Calculated properties

formula  symmetry  system  functional  result  measured
Al3Ga3WO12  R3  -  PET-MAD-S 1.6+D3(BJ) (machine-learned potential)  isotropic shear modulus μ (Hill approximation) 103.7 GPa; Hill-averaged Young's modulus 270.0 GPa; C11 365.4 GPa; C12 145.6 GPa; C13 173.5 GPa; C33 332.5 GPa  -
cubic ZrN  Fm-3m, no. 225  cell parameters taken from TiN  PET-OMAD-S (machine-learned potential)  isotropic shear modulus μ (Hill approximation) 251.1 GPa; Hill-averaged Young's modulus 667.9 GPa; C11 1482 GPa; C12 242.0 GPa; C44 122.6 GPa; Poisson's ratio from the Hill-averaged bulk and shear moduli 0.330  unstrained ZrN (cubic rocksalt, Fm-3m): shear modulus 157 GPa; unstrained ZrN (fcc, Fm-3m): Young's modulus 510 GPa
antifluorite K₂O  -  -  PET-OMAD-S (machine-learned potential)  isotropic shear modulus μ (Hill approximation) 12.57 GPa; Hill-averaged Young's modulus 33.16 GPa; C11 63.12 GPa; C12 14.27 GPa; C44 7.78 GPa; Poisson's ratio from the Hill-averaged bulk and shear moduli 0.319  -
tetragonal YTaO₄  I4₁md, no. 109  -  SevenNet-0 (machine-learned potential)  isotropic shear modulus μ (Hill approximation) 61.28 GPa; Hill-averaged Young's modulus 164.2 GPa; C11 344.0 GPa; C12 16.02 GPa; C13 120.2 GPa; C33 357.6 GPa  YTaO4 (P2/c): Young's modulus 182 GPa (film, nanoindentation)